Formula & Space group & System & Functional & Remark & Volume [Å³ per atom] & experimental value \\
\hline
orthorhombic Mg3CO & Cmme & pressure: 4 GPa & MACE-MPA-0 (machine-learned potential) & - & 13.4 & - \\
MgZnO2 & Cm & +2% uniaxial strain along [100] & PET-OMat-S (machine-learned potential) & - & 12.4 & - \\
trigonal ordered Cd0.25Zn0.75O & P3m1 & - & r2SCAN+D3(BJ)-ATM & - & 12.7 & - \\
SrGaGeH & P3m1 & - & PET-OMat-S+D3(BJ) (machine-learned potential) & - & 18.7 & - \\
trigonal Hf2TiO6 & P-3m1 & - & GGA-PBE & - & 10.4 & - \\
rock-salt SnSe & - & +0.75% strain applied along the [001] axis & LDA & - & 26.5 & unstrained SnSe (Fm-3m): volume 27.27 Å³/atom (diffraction) \\
cubic K3AgO2 & Pn-3m & pressure: 4 GPa & PET-OMat-S (machine-learned potential) & - & 19.0 & K3AgO2 (P212121) at ambient pressure: volume 21.24 Å³/atom (diffraction) \\
rhombohedral Na2SbNbO6 & R-3 & - & vdW-DF-C09 & - & 11.9 & - \\
orthorhombic GeS & - & (100)-plane biaxial strain: +2% & LDA & - & 19.8 & unstrained GeS (Pnma): volume 20.48 Å³/atom (diffraction) \\
Pb3Cd2S4Se & R3m & - & GGA-PBEsol & - & 24.5 & - \\
cubic NaS & Fm-3m & - & PET-OMat-S (machine-learned potential) & - & 23.6 & NaS (R-3m): volume 26.23 Å³/atom (diffraction) \\
monoclinic Y2AlBN4 & Cm & pressure: 5 GPa & r²SCAN & - & 12.6 & - \\
Hg2ZnTe3 & C2 & -1% biaxial strain in the (100) plane & GGA-PBE & - & 31.5 & - \\
InAlPAs & R3m & +3% biaxial strain in the (0001) plane & PET-OMat-S (machine-learned potential) & - & 26.0 & - \\
rock-salt TiC & - & pressure: 3 GPa & GFN1-xTB (tight binding) & - & 9.7 & TiC (Fm-3m) at ambient pressure: volume 10.13 Å³/atom (diffraction) \\
hexagonal IrCo & P63/mmc & (0001)-plane biaxial strain: +3.6% & GGA-PBE & not the ground state & 13.6 & - \\
orthorhombic Mn2FeNi5 & Pmmm & - & MEAM (force field) & - & 11.4 & - \\
trigonal AuBNCl & P3m1 & - & rev-vdW-DF2 & - & 14.7 & - \\
CuPt-ordered InGaSb2 & R3m & -0.75% biaxial strain in the (0001) plane & GGA-PBEsol & - & 31.3 & - \\
orthorhombic HfTa3 & Cmmm & +3% strain applied along the [001] axis & GGA-PBEsol & - & 18.7 & - \\
Ti3C2Ge MAX phase & - & - & GGA-PBE & - & 12.4 & - \\
hexagonal MoReSe4 & P-6m2 & - & PBE+D3(BJ) & - & 19.3 & - \\
TiSi2O6 & C222 & - & PET-OMat-S (machine-learned potential) & - & 16.0 & - \\
rutile SnO2 & P42/mnm & pressure: 4.5 GPa & GGA-PBE & - & 12.2 & SnO2 (P42/mnm) at ambient pressure: volume 11.92 Å³/atom (diffraction) \\